Zr3C2O [C2/m], fluorine substitutional on oxygen, 1/6 substitution by DFT (PBEsol) => substitution energy E_sub 1.34 eV
NaSe [P6_3/mmc], arsenic substitutional on selenium, 1/16 substitution by DFT (PBEsol) => calculated energy separation between the highest filled and lowest empty states 0.000 eV
HgZn2S3 [R3m], (11-20) slab, 7.8 Å slab by DFT (PBEsol) => electron affinity χ 4.23 eV
Gd2S3-type Y2O3 [Pnma], (001) surface, 19.2 Å film by DFT (PBEsol) => VBM depth below vacuum 3.96 eV
Mg3RhCu2 [P-3m1], (10-10) slab, 11.4 Å slab by r2SCAN meta-GGA => average distance from each atom to its closest neighbor 2.598 angstrom, film thickness t from the outermost nuclear positions 10.08 angstrom, closest atom–atom distance 2.461 angstrom
Ge5Sb3 [Pm-3m] by PET-OMat-S (machine-learned potential) => E_form 0.21 eV per atom
Ba2Ir2SnSi [P4mm], neutral Ba vacancy (next to 4 Ir and 4 Sn), 24-atom cell, from the pure elements by HSE06 hybrid DFT (remark: doubtful: it includes the strain energy of another functional's geometry) => E_form 1.17 eV
MgMnF4 [C2/c], (001) slab, 3.6 Å slab by r2SCAN meta-GGA => VBM depth below vacuum 6.36 eV
Ge3Sn2Pb3 [Fmm2] by r2SCAN meta-GGA => density of states within about 0.4 eV of the Fermi energy 0.161 states/eV per atom
Ta3Sn [Pm-3n], germanium substitutional on tin, 1/8 substitution by TM => density of states within about 0.4 eV of the Fermi energy 0.954 states/eV per atom
SrPdF6 [R-3], sulfur substitutional on fluorine, 1/24 substitution by DFT (PBEsol) => M_tot per cell 1 μB, highest spin moment of any atom 0.569 μB
Co5Ni2, (001) surface slab, around 11 Å thick, {210} surface in the parent cubic setting by HISS => calculated band gap Eg 0.00 eV
Sn4SiGe5 [Cm] by r2SCAN meta-GGA => density of states within about 0.4 eV of the Fermi energy 0.060 states/eV per atom
TaIr [Pmma], cadmium substitutional on iridium (site 2 of 2), 1/12 substitution by r2SCAN+SOC => density of states within about 0.4 eV of the Fermi energy 0.736 states/eV per atom
Ba3YSb3 [C2/c], titanium substitutional on yttrium, 1/4 substitution by optB88-vdW => M_tot per cell 1 μB, highest spin moment of any atom 0.902 μB
YTaN2 [Pnma], bismuth substitutional on yttrium, 1/8 substitution by r2SCAN meta-GGA => density of states within about 0.4 eV of the Fermi energy 0.200 states/eV per atom
ZrTiO4 [P2/c], (010) slab, 5.1 Å slab by PBEsol+U => calculated band gap Eg 3.91 eV [observed: bulk ZrTiO4 (alloy, Pbcn): band gap = 3.65 eV (diffuse reflectance at room temperature)]
CrSeI [P2_1/m], 2D form, 1L by HSE06 hybrid DFT (remark: doubtful: it includes the strain energy of another functional's geometry) => E_form -0.82 eV per atom
ZrRhZnIn [F-43m] by DFT (PBEsol) => lowest Γ-point phonon frequency excluding acoustic modes (imaginary reported as negative) 113.2 cm^-1
La2YNi2B2N3 [I4/mmm], (100) slab, 5.5 Å slab by r2SCAN+rVV10 (remark: doubtful) => density of states within about 0.2 eV of the Fermi energy 0.478 states/eV per atom
NbCo4Ag [F-43m], neutral antisite cobalt on the silver sublattice, supercell size: 24 atoms, reference: pure elements by r2SCAN+rVV10 => E_form -0.29 eV
LaNi2AsN [Cmcm] by BEEF-vdW => density of states within about 0.4 eV of the Fermi energy 0.701 states/eV per atom
HfSn3S5Se3 [Pm] by HSE06+D3 => calculated smallest direct gap 1.613 eV
CsTlBr2 [R-3m], sulfur substitutional on bromine, 1/14 substitution by r2SCAN meta-GGA => calculated largest spacing between adjacent energy levels near the Fermi level 2.946 eV, calculated energy separation between the highest filled and lowest empty states 0.000 eV
MoMn2B4 [Immm], (100) slab, 6.0 Å slab by HISS (remark: doubtful: it includes the strain energy of another functional's geometry) => surface energy per unit area 2.89 J/m2
SrRhPdP2 [I-4m2] by MACE-MPA-0 (machine-learned potential) => E_form -0.83 eV per atom
BaSrLa2V2O8 [Amm2] by r2SCAN meta-GGA => volume 13.9 Å^3/atom
Cd6SSe2Te3 [Pmm2], arsenic substitutional on selenium, 1/4 substitution by PET-OMat-S (machine-learned potential) => substitution energy E_sub 1.60 eV
Ti2TaAlC2 [P-3m1], phosphorus substitutional on carbon (next to 3 Ta and 3 Ti), 1/16 substitution by r2SCAN meta-GGA (remark: doubtful) => substitution energy E_sub 1.97 eV
CrRh8 [I4/mmm] by MACE-MPA-0 (machine-learned potential) => elastic modulus C44 177.8 GPa, ν (Hill average) 0.279, aggregate compressional wave velocity VP 6.394 km/s, transverse sound velocity vt of the polycrystalline aggregate 3.542 km/s, Debye temperature derived from elastic moduli 487.5 K
InGa3N2As2 [Cm], (010) slab, 7.2 Å slab by DFT-LDA => calculated band gap Eg 0.44 eV
In5GaAs4Sb2 [P3m1], silicon substitutional on arsenic (site 1 of 4), 1/12 substitution by PET-OMat-S (machine-learned potential) => substitution energy E_sub 1.19 eV